DFT results

Compound	Space group	Case	Method	Result	experiment
Bi2CaSn	I-42d	temperature: 300, bands: hse06, doping: 20	Boltzmann transport with scattering in proportion to the density of states (r2SCAN's bands fitted to HSE06's, with spin-orbit coupling)	thermopower at 300 K for electron doping of 10²⁰ cm⁻³ in the DOS scattering model 21 uV/K; thermoelectric power for 10²⁰ holes/cm³ at 300 K in the DOS scattering model 24 uV/K	-
La2S2Si2Sr	R-3m	-	DFT (r2SCAN)	modulus of elasticity in shear 38 GPa; Young's modulus of elasticity 97 GPa	-
AlCuIn2Li2Te6	I-42d	-	hybrid DFT (HSE06)	theoretical min. direct gap 2.04 eV	-
Bi14O26Se2Te5	Fmm2	-	r2SCAN+rVV10	net spin moment 0.00 μB/atom	-
Sb2Se2Te	P-3m1	-	r2SCAN+rVV10	E_f -0.19 eV/atom	-
Ti5Ta7C8	R3m	-	DFT (r2SCAN)	V/N 12.3 A^3/atom	-
B1 BeO	-	-	r2SCAN+U	mass density 3.50 g cm⁻³	BeO (bromellite, wurtzite type, P63mc): density = 3.017 g/cm³
GeHf2O8Zr	I-42m	-	DFT (r2SCAN)	ε_inf 4.61; lowest Γ-point optical vibrational wavenumber 88 1/cm; frequency of the highest optical mode at the Γ point (LO–TO splitting included) 795 1/cm; mean polar phonon frequency 163 1/cm	-
Be2MgSe3	Cc	-	r2SCAN+rVV10	bulk modulus B 69 GPa	-
Gd3PS3	Pm-3m	temperature: 300	Boltzmann equation in r2SCAN	average phonon linewidth-to-frequency ratio at 300 K from the Boltzmann transport equation with r2SCAN 2.49 %; fractional contribution of intermode tunnelling to κph at T = 300 K from the phonon Boltzmann equation in r2SCAN 2.49 %	-
6H-AsGa	-	(11-21)-oriented surface	r2SCAN+rVV10	E_surf 0.92 J m-2	AsGa (F-43m): surface energy = 0.76 J/m² ((110) face, fracture surface energy)
Al4Ge12K3NaSi7	P-43n	temperature: 300	Boltzmann equation in PET-MAD, on a structure that the potential relaxed and DFT didn't	average lattice thermal conductivity at 300 K from the Boltzmann transport equation with a machine-learned potential 3.51 W/m·K; MLIP-BTE lattice thermal conductivity κL in the best-conducting direction at 300 K 3.51 W/m·K; κL along the lowest-κ direction at 300 K (MLIP, BTE) 3.51 W/m·K; ratio of κL along the most conductive direction to that along the least conductive at 300 K (Boltzmann transport, ML interatomic potential) 1.00; directionally averaged lattice thermal conductivity κL of the isotopically pure crystal at 300 K from the phonon BTE with an ML potential 3.58 W/m·K; phonon ⟨Γ/ω⟩ at 300 K (MLIP, BTE) 1.49 %	-
MgSc3CrZr3N8	Pmmm	-	r2SCAN, for the best-conducting or the mean polarisation	energy ħω_pl of the lowest plasma resonance (highest-conductivity or mean polarisation) 1.62 eV	-
Hg2Pd5Ti	P4/mmm	-	DFT (r2SCAN)	modulus of elasticity in shear 55 GPa; Young's modulus of elasticity 148 GPa	-
MgO5Ti2	Cc	-	hybrid DFT (HSE06)	theoretical min. direct gap 4.75 eV	MgO5Ti2 (pseudobrookite, Cmcm): band gap = 3.4 eV
AsLiO7P2	C2	-	DFT (r2SCAN)	E_f -2.06 eV/atom	-
GeO5W	I-4	-	DFT (r2SCAN)	E_f -1.97 eV/atom	-
SbBrF2	Pca21	-	DFT (r2SCAN)	V/N 23.5 A^3/atom	-
HgGa2Si6S2	P-3m1	-	HSE06 with spin-orbit coupling where it matters, over all directions	CBM effective mass 0.33 m_e	-
AsLiMgS4	I-4	-	time-dependent r2SCAN	main EELS peak energy (TDDFT) 18.1 eV	-
CTa	P63/mmc	-	DFT (r2SCAN)	modulus of elasticity in shear 222 GPa; Young's modulus of elasticity 546 GPa	CTa (Fm-3m): shear modulus = 216 GPa (room-temperature experiment of Brown et al. 1966), Young's modulus = 487 GPa (nanoindentation)
Ga2MgN2	P3m1	-	DFT (r2SCAN)	V/N 12.8 A^3/atom	-
Br4H4LiNZn	Pna21	-	DFT (r2SCAN)	V/N 21.6 A^3/atom	-
Ba4SrFeW2O12	C2/m	-	r2SCAN+U	modulus of elasticity in shear 50 GPa; Young's modulus of elasticity 130 GPa	-